Computed values

As measured, undoped ZnSnO3 (R-3) has an optical gap of 3.7 eV (at an unstated temperature, by optical absorption). We ran hybrid DFT (HSE06) on the neutral point defect V_{Zn} in zinc metastannate (ZnSnO3) (#155) (40-atom cell) and found that its calculated maximum gap around the Fermi energy is 1.868 eV, its calculated E_LUMO − E_HOMO is 0.558 eV, its net spin magnetisation per cell is 2 Bohr magnetons and its largest on-site spin moment is 0.300 Bohr magnetons.
We ran DFT-LDA on a neutral O vacancy (site 3 of 4) in SnGe3O8 (P2) (24-atom cell) and found that its calculated maximum gap around the Fermi energy is 1.645 eV and its calculated E_LUMO − E_HOMO is 1.645 eV.
We ran PBE0 on the point defect N_{O} in scheelite strontium tungstate (12.5% N) (remark: doubtful) and found that its calculated maximum gap around the Fermi energy is 2.878 eV.
When Mg0.5Zn0.5O (alloy) is measured, the band gap is 4.5 eV (film, metastable solid solution). We ran r2SCAN+D3(BJ) on MgZnO2 (#156) and found that its calculated maximum gap around the Fermi energy is 2.303 eV and its calculated E_LUMO − E_HOMO is 2.303 eV.